Computed values

(100)-oriented BaBiO2Cl surface (Cmcm, No. 63), 5.8 Å thick film | HSE06 | computed smallest direct gap 3.722 eV [lab value: bulk BaBiO2Cl (Cmcm): band gap = 3.71 eV (powder, UV-vis diffuse reflectance)]
3R-molybdenum(IV) sulfide (R3m, No. 160), 2D form, 4-layer slab | HSE06 (remark: doubtful: the step to a band edge, which was taken from another method's bands, may not hold here) | computed smallest direct gap 2.157 eV
(100)-oriented orthorhombic magnesium silicon nitride surface (Pna2_1, No. 33), 13.3 Å thick film | HSE06@PBE | computed smallest direct gap 3.564 eV [lab value: MgSiN2 (Pna21): smallest direct gap = 6.35 eV (film, optical transmittance)]
(010)-oriented ordered GeSe0.5Te0.5 surface (Cm, No. 8), 12.1 Å thick film | PBEsol | computed smallest direct gap 0.651 eV
ordered Hf0.25Zr0.75Se2 (P-3m1, No. 164), 2D form, 2-layer slab | rev-vdW-DF2 | computed smallest direct gap 0.305 eV
ordered In0.5Ga0.5S (R3m, No. 160), 2D form, 2-layer slab | r²SCAN+rVV10 | computed smallest direct gap 1.857 eV
PbSi2C3 (Imm2), (100) surface, 6.5 Å film | HSE06 | computed smallest direct gap 1.283 eV
lithium orthotellurate (Li6TeO6) (R-3, No. 148) | PBEsol | computed smallest direct gap 2.640 eV
Mg3P2 (P-3m1), (0001) surface, 13.0 Å film | LAK | computed smallest direct gap 2.489 eV [lab value: bulk Mg3P2 (Ia-3): band gap = 1.6 eV (approximate value)]
tungstenite (tungsten disulphide) (P6_3/mmc, No. 194), 2D form, 3-layer slab | LDA | computed smallest direct gap 1.840 eV [lab value: bulk WS2 (P63/mmc): smallest direct gap = 2.0 eV (300 K, A exciton transition energy, exciton binding not added)]
MgPbSSe (R3m), (11-20) surface, 6.1 Å film | PBE | computed smallest direct gap 0.846 eV
(11-20)-oriented InGaAlP3 surface (P3m1, No. 156), 4.0 Å thick film | HSE06@PBE | computed smallest direct gap 2.792 eV
GeSb2Se4 (R3m, No. 160) | HSE06 (remark: doubtful: the step to a band edge, which was taken from another method's bands, may not hold here) | computed smallest direct gap 0.327 eV
ordered InBr0.5I0.5 (Amm2, No. 38) | HSE06@PBE | computed smallest direct gap 1.642 eV
(010)-oriented GeSc2SeTe3 surface (Imm2, No. 44), 8.8 Å thick film | HSE03 | computed smallest direct gap 1.104 eV
alpha-SnSe (Pnma), sheet, 2 layers | HSE06@PBE | computed smallest direct gap 1.454 eV [lab value: bulk SnSe (orthorhombic layered Pmcn, Pnma): smallest direct gap = 1.05 eV (300 K, polarised white-light reflection/transmission)]
As2Se3 (C2/m), sheet, 1 layer | HSE06@PBE | computed smallest direct gap 1.397 eV [lab value: bulk As2Se3 (phase not stated): smallest direct gap = 2.2 eV (single crystal, optical absorption and photoconduction)]
GaAl2P3 (P3m1, No. 156) | HSE06 | computed smallest direct gap 3.054 eV
(110)-oriented zinc-blende cadmium(II) telluride surface, 11.7 Å thick film | PBE | computed smallest direct gap 1.246 eV [lab value: bulk CdTe (cubic, F-43m): band gap = 1.45 eV]
lithium aluminum disulfide (LiAlS2) (P3m1, No. 156), (11-20) face, 5.6 Å thick film | HSE06@PBE | computed smallest direct gap 4.087 eV
SnGeSTe (R3m) | LDA | computed smallest direct gap 0.187 eV
(11-20)-oriented ordered AlP0.5As0.5 surface (R3m, No. 160), 17.7 Å thick film | HSE06 | computed smallest direct gap 2.128 eV
stannic oxide (SnO2) (P3_221, No. 154) | HSE06@PBE | computed smallest direct gap 3.446 eV [lab value: SnO2 (rutile, P42/mnm): band gap = 3.6 eV (single crystal)]
hafnium dioxide (HfO2) (C2/m, No. 12), (100) face, 6.3 Å thick film | PBE | computed smallest direct gap 3.196 eV [lab value: bulk HfO2 (monoclinic, P21/c): smallest direct gap = 5.61 eV (powder, 300 K, diffuse reflectance)]
ScNbP2Br2 (Pm), sheet, 2 layers | HSE03 | computed smallest direct gap 1.423 eV
(100)-oriented In3PAs2 surface (I-4m2, No. 119), 8.5 Å thick film | r2SCAN | computed smallest direct gap 1.259 eV [lab value: bulk In3PAs2 (alloy, F-43m): band gap = 0.7 eV (0 K, transmission edge and photoluminescence)]
MgHgZnTe3 (Imm2, No. 44) | HSE06@PBE | computed smallest direct gap 1.508 eV
lead(II) telluride (PbTe) (Fm-3m, No. 225) | HSE06 | computed smallest direct gap 1.014 eV [lab value: smallest direct gap = 0.32 eV (rocksalt, 300 K, direct)]
(10-10)-oriented 2H-gallium(III) arsenide surface, 6.9 Å thick film | HSE06@PBE | computed smallest direct gap 1.818 eV [lab value: bulk GaAs (zincblende, F-43m): band gap = 1.42 eV (300 K, spectroscopic ellipsometry)]
(11-20)-oriented In2NAs surface (P3m1, No. 156), 5.8 Å thick film | PBEsol | computed smallest direct gap 0.609 eV
RbF (Fm-3m), (001) surface, 10.9 Å film | PBEsol (remark: doubtful) | computed smallest direct gap 5.824 eV [lab value: bulk RbF (Fm-3m): optical gap = 9.5 eV (lowest absorption peak)]
CaZn2P2 (P-3m1, No. 164) | HSE06 | computed smallest direct gap 1.825 eV